Calculated properties

Mg6VCrO8 (P4/mmm), neutral Mg vacancy (site 1 of 3), 32-atom cell, from the pure elements by r²SCAN+rVV10 -> defect formation enthalpy ΔHf 1.35 eV
wurtzite GaAs (#186) by GGA-PBEsol -> V/N 22.7 Å³ per atom; vs measured: GaAs (F-43m): volume = 22.59 Å³/atom (diffraction)
Co4SnSb12 (Im-3), Fe substituting for Co, 1 in 8 by r²SCAN (remark: doubtful: the cells may differ in a second way, such as a distortion that only some of them made, so their differences needn't come from the stated change) -> cell parameter a 9.147 Å, ⟨d⟩ from the doped site to its 6 NNs 2.593 Å, relative change in volume per atom 0.281 %
SrSnHf2O6 (R3), neutral O vacancy (next to 2 Hf), 30-atom cell, from the pure elements by HSE -> defect formation enthalpy ΔHf 6.41 eV
ZnHgMgTe3 (#8) by BEEF-vdW -> reciprocal of the direction-averaged inverse hole effective mass 0.198 mₑ
SnZr3O8 (#215) by WC (remark: doubtful: it includes the strain energy of another functional's geometry) -> heat of formation -3.02 eV per atom
Ga3Co4Fe (#123) by GGA-PBEsol (remark: doubtful) -> electron spin polarization in an energy window around EF -10.56 %
ZnAg2La6(11-20) (#164), 10.9 Å film by PET-MAD-S 1.6 (machine-learned potential) -> surface energy σ 0.70 J/m²
Ag2TeI4 (#87) by SevenNet-l3i5 (machine-learned potential) (remark: doubtful: it relaxed to a cell whose proportions differ from the given one's by over 8%) -> V/N 44.3 Å³ per atom
Ni9PtMn2(0001) (#164), 6.1 Å film by GGA-PBEsol -> electronic density of states near the Fermi level (within about 0.2 eV) 1.325 states/eV per atom, electron spin polarization in an energy window around EF -57.56 %, maximum local spin moment 3.669 μ_B
MoW2Nb8(110) (#12), 8.5 Å film by GGA-PBEsol -> computed energy gap 0.00 eV
TiAg2K2S4 (#21), neutral Ag-on-Ti antisite defect, 36-atom cell by HSE -> computed largest spacing between adjacent energy levels near the Fermi level 2.216 eV, computed energy of the lowest unoccupied state relative to the highest occupied state 0.286 eV, net spin magnetic moment per cell 3 μ_B, maximum local spin moment 0.431 μ_B
SnGeO4(100) (#47), 7.6 Å film by TPSS (remark: doubtful: it includes the strain energy of another functional's geometry) -> surface energy σ 1.84 J/m²
FeRh3Al2 (P4/mmm), Ni substituting for Fe, 1 in 4 by r²SCAN -> energy of substitution 0.34 eV
RhNiKCl6 (#149), neutral Cl vacancy, 27-atom cell by HSE (remark: doubtful) -> computed largest spacing between adjacent energy levels near the Fermi level 2.115 eV, computed energy of the lowest unoccupied state relative to the highest occupied state 2.115 eV, net spin magnetic moment per cell 5 μ_B, maximum local spin moment 1.643 μ_B
Ge4HfSnO8 (P2/m), neutral Ge vacancy (site 2 of 2), 42-atom cell by EV93 -> net spin magnetic moment per cell 2.001 μ_B
Tl2Li3Br5(010) (#12), 4.2 Å film by HISS -> E_vac − E_VBM 7.52 eV
RhLiRb2Br6 (#164) by HSE12s+SOC -> computed Eg^dir 3.281 eV
Ga2Rh2Sr(010) (#70), 7.8 Å film by HSE (remark: doubtful: it includes the strain energy of another functional's geometry) -> surface energy σ 1.42 J/m²
Hg2OCl (#15), neutral O vacancy, 32-atom cell, from the pure elements by LDA (remark: doubtful: it includes the strain energy of another functional's geometry) -> defect formation enthalpy ΔHf 2.62 eV
Sr6N2OF3 (#12), neutral N self-interstitial, 36-atom cell, from the pure elements by HSE (remark: doubtful: it includes the strain energy of another functional's geometry) -> defect formation enthalpy ΔHf -3.68 eV
Zn4CaGe3 (#123), neutral O interstitial, 32-atom cell, from the pure elements by r²SCAN+D3(BJ) -> defect formation enthalpy ΔHf -0.53 eV
cubic Al3Ti by HSE -> electronic density of states near the Fermi level (within about 0.4 eV) 0.449 states/eV per atom
BaIrNiZn (R3m), (11-20) surface, 6.4 Å film by r²SCAN (remark: doubtful: the cells may differ in a second way, such as a distortion that only some of them made, so their differences needn't come from the stated change) -> electronic density of states near the Fermi level (within about 0.2 eV) 0.644 states/eV per atom